Computed values

Formula  Space group  measured  Functional  Formation enthalpy [eV per atom]
SrAl2C2  No. 164  -  r²SCAN+rVV10  -0.24
Zr2VO5(PO4)  No. 39  -  PBEsol  -2.90
Ge(SeO3)2  No. 205  -  r²SCAN+D4  -1.15
HgTaO3  No. 38  -  HSE06  -1.84
Pb2YOF5  No. 44  -  PBEsol  -2.85
boron oxyfluoride (BOF)  No. 29  B3O3F3 (phase not stated): formation enthalpy -2454 kJ/mol (298.15 K, solution calorimetry)  r²SCAN  -2.76
silver selenide (Ag2Se)  No. 141  Ag2Se (P212121): formation enthalpy -43 kJ/mol (298 K, thermochemical tables)  HSE06  -0.13
TiBe  Cmcm  -  r²SCAN  -0.09
Be2SiC2  No. 137  -  r²SCAN  -0.11
magnesium thioaluminate (MgAl2S4)  No. 166  -  r²SCAN  -1.37
CuBe2BTe4  No. 82  -  r²SCAN  -0.15
LiB2C2  No. 164  -  r²SCAN  -0.04